Computed values

[PET-MAD-S 1.6 (machine-learned potential)] zinc-blende magnesium telluride: volume = 33.7 Å³/atom [measured: MgTe (P63mc): volume = 32.42 Å³/atom (diffraction)]
[GGA-PBEsol] Al3GaSbAs3 (P3m1, trigonal): volume = 24.3 Å³/atom
[PET-OMat-S (machine-learned potential)] OsLaSi3 (I4mm, tetragonal): volume = 18.5 Å³/atom
[LDA] NaCs5H4F2 (Cmmm, orthorhombic): volume = 25.2 Å³/atom
[r2SCAN+rVV10] GaB2N2Sb (P3m1, trigonal): volume = 12.5 Å³/atom
[r2SCAN0] Si (Ia-3), at 4 GPa: volume = 17.4 Å³/atom [measured: Si (Ia-3) at ambient pressure: volume = 18.26 Å³/atom (diffraction)]
[r²SCAN] Zn4Sn3GeN8 (P1): volume = 12.9 Å³/atom
[rVV10] MoTe2 (P-6m2): volume = 28.9 Å³/atom [measured: MoTe2 (P63/mmc): volume = 24.96 Å³/atom (diffraction)]
[HSE] SnIn2Rh2 (P-3m1, trigonal), -3% biaxial strain in the (0001) plane: volume = 18.4 Å³/atom
[CHGNet 0.3.0 (machine-learned potential)] SrCsH2F (P4/mmm, tetragonal), +3% biaxial strain in the (001) plane: volume = 24.5 Å³/atom
[SevenNet-l3i5 (machine-learned potential)] AgMgSeSO6 (Cm, monoclinic): volume = 15.5 Å³/atom
[PET-OMAD-S+D3(BJ) (machine-learned potential)] V2InAlO8 (C2/m, monoclinic): volume = 11.9 Å³/atom
[PBEsol+D3(BJ)] antifluorite magnesium silicide: volume = 20.3 Å³/atom [measured: volume = 21.22 Å³/atom (diffraction)]
[r²SCAN] PtLaSi3 (I4mm, tetragonal): volume = 18.4 Å³/atom
[PET-OMat-S (machine-learned potential)] Cu2AgAsTe4 (I-42m, tetragonal): volume = 28.8 Å³/atom
[vdW-DF-cx] Mo2TaSi2C5 (P3m1, trigonal): volume = 12.1 Å³/atom